{"compound": "CuNi3Al4 intermetallic", "space_group": "Im-3m", "method": "MACE-MPA-0 (machine-learned potential)", "E_form [eV atom⁻¹]": -0.55}
{"compound": "chalcopyrite ZnSnP2", "system": "(110)-oriented surface, 4.0 Å thin film", "experiment": "ZnSnP2 (I-42d): ionisation energy = 5.2 eV", "method": "PBE0@PBE", "ionisation energy [eV]": 6.19}